When Pb2Si2Ge3C in Fmm2 (with the lattice vectors of Sn2Si2Ge3C) is calculated with WC, the density of states at the Fermi level is 0.140 states/eV per atom. When HfNbNi2 in P4/mmm is calculated with DFT (PBE), the density of states at the Fermi level is 1.045 states/eV per atom. When RuBN2 in P-6m2 (on the lattice of FeBN2) is calculated with DFT (r2SCAN), the density of states at the Fermi level is 0.176 states/eV per atom and the mean Fermi velocity is 7.661 10⁵ m/s. When Mn2FePd in P4/mmm (on the lattice of Mn2FeNi) is calculated with TPSS, the density of states at the Fermi level is 0.904 states/eV per atom, the mean Fermi velocity is 2.910 10⁵ m/s, the spin polarisation near the Fermi level is 22.75 % and the largest spin moment on one atom is 2.865 μB. When VNiZn intermetallic in Imm2 (with the lattice vectors of VNiAg) is calculated with DFT (PBEsol), the density of states at the Fermi level is 1.190 states/eV per atom, the mean Fermi velocity is 2.184 10⁵ m/s and the spin polarisation near the Fermi level is 0.85 %. We ran PBEsol+U on Pr2CdTiO6 in Fm-3m and found that its density of states at the Fermi level is 2.389 states/eV per atom, its spin polarisation near the Fermi level is 99.26 % and its largest spin moment on one atom is 1.920 μB. When TlAuNAs in R3m (P = 3 GPa) is calculated with DFT (PBE), the density of states at the Fermi level is 0.511 states/eV per atom and the mean Fermi velocity is 6.407 10⁵ m/s. We ran DFT (LDA) on Pd3Zn3Al2 intermetallic in Pmm2 (P = 9 GPa) and found that its density of states at the Fermi level is 0.279 states/eV per atom. When WTaS2Te2 in P3m1 is calculated with r2SCAN+rVV10, the density of states at the Fermi level is 0.715 states/eV per atom. When yttrium aluminum silicide (YAl2Si2) in P-3m1 (P = 8 GPa) is calculated with DFT (PBEsol), the density of states at the Fermi level is 0.308 states/eV per atom. When PbVCO in P3m1 is calculated with DFT (LDA), the density of states at the Fermi level is 0.229 states/eV per atom and the mean Fermi velocity is 5.004 10⁵ m/s. We ran WC on TiNb intermetallic in Cmmm and found that its density of states at the Fermi level is 1.673 states/eV per atom, its mean Fermi velocity is 3.628 10⁵ m/s and its energy relative to the Pmmn structure is -67.34 meV/atom. We ran optB86b-vdW on titanium tantalum carbide (TiTa3C4) in Pmmm (remark: doubtful: the k-mesh, or the interpolation on it, may be too coarse) and found that its density of states at the Fermi level is 0.366 states/eV per atom. We ran SCAN on NaCl-type TbAs (-2.25% (001) biaxial strain) and found that its density of states at the Fermi level is 0.090 states/eV per atom, its spin polarisation near the Fermi level is 37.46 % and its largest spin moment on one atom is 5.890 μB. Measurements on unstrained TbAs (Fm-3m) find an ordered moment of 7.7 μB (for Tb, at a low temperature, by neutron diffraction). We ran DFT (PBE) on AgCuAl2 intermetallic in P2/m (+1.2% (001) biaxial strain) and found that its density of states at the Fermi level is 0.320 states/eV per atom, its mean Fermi velocity is 9.030 10⁵ m/s, its energy relative to the unstrained cell is 1.814 meV/atom and its mean in-plane stress, positive in tension is 1.277 GPa. We ran DFT (PBE) on GeSb in Fm-3m and found that its density of states at the Fermi level is 0.530 states/eV per atom and its mean Fermi velocity is 13.99 10⁵ m/s. We ran DFT (LDA) on Pb2TiNbO6 in P4/mmm and found that its density of states at the Fermi level is 0.254 states/eV per atom. When NiCd intermetallic in P-6m2 is calculated with DFT (LDA), the density of states at the Fermi level is 0.752 states/eV per atom. When InGaNAs in P3m1 (uniaxial [1-100] strain of +3.6%) is calculated with DFT (PBE), the density of states at the Fermi level is 0.342 states/eV per atom. When vanadium boride (VB) in Fm-3m (uniaxial [110] strain of -0.75%) is calculated with DFT (LDA), the density of states at the Fermi level is 0.263 states/eV per atom, the mean Fermi velocity is 4.376 10⁵ m/s, the energy relative to the unstrained cell is 0.579 meV/atom and the uniaxial stress, positive in tension is -2.652 GPa. When TiAg intermetallic in P4/nmm is calculated with vdW-DF2, the density of states at the Fermi level is 0.585 states/eV per atom and the mean Fermi velocity is 4.023 10⁵ m/s. We ran DFT (PBEsol) on hafnium zirconium nitride (HfZrN) in Cmmm (P = 16 GPa) and found that its density of states at the Fermi level is 0.469 states/eV per atom. We ran vdW-DF-cx on Pd2AuAg intermetallic in C2/m and found that its density of states at the Fermi level is 0.534 states/eV per atom, its mean Fermi velocity is 5.523 10⁵ m/s, its shear modulus (Hill average) is 51.76 GPa, its Young's modulus (Hill average) is 140.5 GPa, its Poisson's ratio (Hill average) is 0.357 and its longitudinal speed of sound in a polycrystal is 4.138 km/s. We ran vdW-DF-cx on Ru3Rh2Al5 in P4/mmm (-2% biaxial strain in the (100) plane) (remark: doubtful: the k-mesh, or the interpolation on it, may be too coarse) and found that its density of states at the Fermi level is 0.555 states/eV per atom. When palladium nickel silicide (PdNiSi2) in Pmn2_1 (+1% (010) biaxial strain) is calculated with DFT (PBE), the density of states at the Fermi level is 0.330 states/eV per atom, the energy relative to the unstrained cell is 2.226 meV/atom and the mean in-plane stress, positive in tension is 2.527 GPa. When cadmium telluride (CdTe) in Fm-3m (with the lattice vectors of SnTe) is calculated with rev-vdW-DF2, the density of states at the Fermi level is 0.645 states/eV per atom, the mean Fermi velocity is 4.111 10⁵ m/s, the shear modulus (Hill average) is 12.01 GPa, the Young's modulus (Hill average) is 29.94 GPa, the elastic constant C11 is 34.00 GPa and the elastic constant C12 is 12.48 GPa. When unstrained CdTe (F-43m) is measured, the shear modulus is 14.2 GPa. When unstrained CdTe (zincblende, F-43m) is measured, the Young's modulus is 37 GPa. When face-centered cubic Pt is calculated with DFT (r2SCAN), the density of states at the Fermi level is 1.944 states/eV per atom, the mean Fermi velocity is 4.131 10⁵ m/s, the shear modulus (Hill average) is 51.76 GPa, the Young's modulus (Hill average) is 146.0 GPa, the elastic constant C11 is 330.7 GPa and the elastic constant C12 is 243.4 GPa. Experiment gives it a shear modulus of 61 GPa (polycrystal, 291 K, pure, cast), a Young's modulus of 168 GPa (293 K), a C11 of 346.7 GPa (fcc, 298 K) and a C12 of 250.7 GPa (cubic, single crystal). We ran DFT (PBE) on WVS2Te2 in P3m1 (+4.5% biaxial strain in the (0001) plane, other dimensions held) and found that its density of states at the Fermi level is 0.406 states/eV per atom, its spin polarisation near the Fermi level is -69.47 % and its largest spin moment on one atom is 0.954 μB. When platinum germanide (PtGe) in F-43m (P = 4 GPa) is calculated with DFT (PBE), the density of states at the Fermi level is 0.408 states/eV per atom and the mean Fermi velocity is 9.793 10⁵ m/s. When hafnium molybdenum selenide (HfMoSe4) in P-6m2 (P = 6 GPa) is calculated with vdW-DF, the density of states at the Fermi level is 0.150 states/eV per atom. When tantalum ruthenium carbide (TaRuC2) in P-6m2 (P = 3 GPa) is calculated with r2SCAN+rVV10, the density of states at the Fermi level is 0.610 states/eV per atom and the mean Fermi velocity is 2.569 10⁵ m/s. We ran DFT (PBEsol) on palladium platinum germanide (PdPtGe2) in P4mm (initial structure: P4mm) and found that its density of states at the Fermi level is 0.157 states/eV per atom and its mean Fermi velocity is 9.626 10⁵ m/s.